First-principles data

Compound & Space group & System & Theory & Remark & Result & expt. \\
\hline
TeO3 & P42/nmc & - & DFT-HSE06 & - & calculated band gap Eg 2.83 eV & TeO3 (VF3-type rhombohedral (phase I, beta-TeO3), R-3c): band gap = 3.25 eV (powder) \\
GeIrO₄ & P2/m, monoclinic & double counting: following, kelvin: 600 & r2SCAN+DMFT at 600 K, paramagnetic & - & largest persistent on-site moment along one axis in the paramagnetic DMFT solution 0.76 Bohr magnetons & - \\
BiNb₉O₂₅ & I-4, tetragonal & - & DFT-HSE06 & - & calculated minimum direct energy gap 3.10 eV & - \\
D024 TiNi₃ & - & - & r2SCAN+rVV10 & - & formation energy -0.47 eV per atom & formation enthalpy = -168.8 kJ/mol (298 K, direct synthesis calorimetry) \\
SrNiIn₄ & Cmcm, orthorhombic & (112) face, without spin polarization & DFT-r2SCAN & - & γ_surf 0.75 J/m^2 & - \\
TlOCN & Ima2 & - & DFT-r2SCAN & - & r2SCAN-calculated ε_inf 3.58 & - \\
La₃CBi & Cmmm, orthorhombic & (041) face & DFT-r2SCAN & - & γ_surf 0.66 J/m^2 & - \\
Mg₇AlO₇ & P4/mmm, tetragonal & - & DFT-r2SCAN & - & formation energy -2.66 eV per atom & - \\
CoZnGe & P4/nmm & - & DFT-r2SCAN & - & V/N 13.7 Å3/atom & - \\
CuInSnS4 & Imma & - & DFT-HSE06 & - & calculated band gap Eg 1.32 eV & CuInSnS4 (alloy, Fd-3m): band gap = 1.52 eV (UV-vis-NIR spectroscopy) \\
TlMgF₃ & R-3m, rhombohedral & - & DFT-HSE06 & - & calculated minimum direct energy gap 5.87 eV & - \\
SrO₂ & I4/mmm, tetragonal & - & DFT-r2SCAN & - & stabilisation energy of the self-trapped hole relative to the delocalised hole 1.01 eV; self-trapped hole level depth 2.78 eV & - \\
In5Al7S18 & P1 & - & DFT-HSE06 & - & V/N 23.6 Å3/atom & - \\
SmCo2RuB2 & Cmmm & - & DFT-r2SCAN & 4f moments left out & net spin moment 0.00 μB per atom & - \\
Bi₄O₇ & P-1, triclinic & - & r2SCAN+D4 & - & calculated band gap Eg 1.52 eV & band gap = 1.82 eV (powder, UV-vis diffuse reflectance) \\
Hf₅As₄ & I4/m, tetragonal & (001) face & DFT-r2SCAN & - & work function 3.63 eV & - \\
rhombohedral perovskite LaAlO₃ & - & potassium interstitial (Kᵢ) & r2SCAN, against HSE06's band edges & - & donor depth below Ec 0.78 eV; depth of the defect's deepest level from the nearer band edge 0.78 eV & - \\
Ba10V6O25 & P-6 & (0001) surface & DFT-r2SCAN & may be polar & γ_surf 0.87 J/m^2 & - \\
NaTi₂Cl₆ & C2/m, monoclinic & - & r2SCAN+U & - & formation energy -1.94 eV per atom & - \\
delafossite CuGaO₂ & R-3m, rhombohedral & (01-12) face & r2SCAN+U+rVV10 & - & γ_surf 1.07 J/m^2 & - \\
Mg₃TeSe₂ & Cc, monoclinic & (010) face & r2SCAN+rVV10 & - & ionisation energy 6.35 eV & - \\
Zn₂Pt₃O₈ & P4₃32, cubic & - & DFT-r2SCAN & - & formation energy -0.87 eV per atom & - \\
KSrCaNF2 & P3m1 & - & DFT-r2SCAN & - & bulk modulus 55 GPa & - \\
Ca₃PbS₄ & I4₁32, cubic & - & the study of doping limits (r2SCAN+rVV10, against HSE06's band edges) & - & EF − EV at the p-type doping limit -0.47 eV; n-type pinning energy below the CBM 1.06 eV & - \\
Sc2CoAl3 & P63/mmc & - & DFT-r2SCAN & - & density 3.85 g/cc; energy above the convex hull of competing phases -19 meV/atom; atomisation energy per atom 4.46 eV per atom; electronic density of states at the Fermi level N(EF) 0.23 per eV per atom & - \\
TlCuF3 & I4/mcm & - & DFT-r2SCAN & - & bulk modulus 54 GPa & - \\
SrNi4B & P6/mmm & - & DFT-r2SCAN & - & formation energy -0.17 eV per atom & - \\
Sn₂O₃ & R-3, rhombohedral & (0001) face & DFT-r2SCAN & - & ionisation energy 5.69 eV & - \\
tetragonal LiYO₂ & - & - & DFT-r2SCAN & - & density 4.16 g/cc; atomisation energy per atom 5.99 eV per atom & LiYO2 (phase not stated): density = 4.12 g/cm³ \\
CsSc₃O₅ & Pmmm, orthorhombic & - & DFT-r2SCAN & - & density 4.35 g/cc; energy above the convex hull of competing phases 45 meV/atom; atomisation energy per atom 6.40 eV per atom & - \\
Sm3Si6N11 & P4bm & - & DFT-HSE06 & 4f levels left out & calculated minimum direct energy gap 4.20 eV & - \\
Ni11CuSn2Te4 & P4mm & - & DFT-r2SCAN & - & density 8.74 g/cc; energy above the convex hull of competing phases 43 meV/atom; atomisation energy per atom 4.07 eV per atom; electronic density of states at the Fermi level N(EF) 0.52 per eV per atom & - \\